At the r2SCAN+D3(BJ) level, a slab cut parallel to the (0001) plane of GeO2 (~10 Å thick, outermost O replaced by Se) shows an electron affinity (EA) of 5.41 eV.

According to DFT (PBE), the (100) surface of Cd3Hg2SeTe4 [I-4m2] (9.3 Å film) has an electron affinity (EA) of 4.28 eV.

According to DFT (PBEsol), a nanosheet of Sb3Ga3Se6Te2S (remark: doubtful) has an electron affinity (EA) of 4.42 eV.

At the DFT (PBE) level, the (1 1 0) surface of rock-salt PbTe [Fm-3m, #225] (slab thickness = 13.7 Å) shows an electron affinity (EA) of 3.69 eV. In experiments on PbTe (Fm-3m), the electron affinity is 4.6 eV (photoemission).

According to optB88-vdW, a nanosheet of TaNbWS6 [Cm, #8] (1-layer-thick film) has an electron affinity (EA) of 5.86 eV.

According to DFT (PBE), the (11-20) surface of InAl4Sb5 [R3m, #160] (slab thickness = 8.9 Å) has an electron affinity (EA) of 4.00 eV.

At the DFT (PBEsol) level, the (001) surface of galena (PbS) [Fm-3m] (11.8 Å film) shows an electron affinity (EA) of 3.28 eV. When PbS (Fm-3m) is measured, the electron affinity is 4.6 eV (300 K).

At the rev-vdW-DF2 level, a nanosheet of ZrSn2S3Se3 [Cm, #8] (1-layer-thick film) (remark: doubtful) shows an electron affinity (EA) of 5.70 eV.

At the DFT (PBE) level, the (1 1 0) surface of MgO [F-43m, #216] (slab thickness = 21.2 Å) shows an electron affinity (EA) of 2.65 eV. Measurements on MgO (Fm-3m) find an electron affinity of 0.85 eV.

At the DFT-LDA level, a sheet of Sn2GeSe6 [R-3] (1 layer) shows an electron affinity (EA) of 5.66 eV.

At the r2SCAN+D3(BJ) level, the (10-10) surface of Mg2SnS3 [P-3m1, #164] (slab thickness = 16.4 Å) shows an electron affinity (EA) of 2.89 eV.

At the DFT (PBE) level, the (1 0 0) surface of polar orthorhombic ZrO2 (slab thickness = 10.5 Å) shows an electron affinity (EA) of 3.68 eV. Measurements on ZrO2 (phase not stated) find an electron affinity of 2.5 eV.

At the HSE06 hybrid DFT level, the (11-20) surface of InAl2AsSb2 [P3m1, #156] (slab thickness = 6.6 Å) shows an electron affinity (EA) of 4.58 eV.

According to DFT (PBE), the (0 0 1) surface of MgF2 [Pa-3, #205] (slab thickness = 5.0 Å) has an electron affinity (EA) of 2.61 eV.

According to r2SCAN+rVV10, the (11-20) surface of Zn2SSe [R3m] (3.9 Å film) has an electron affinity (EA) of 3.07 eV.

At the rev-vdW-DF2 level, a sheet of HfZr3Se8 [P-3m1] (2 layers) shows an electron affinity (EA) of 5.40 eV.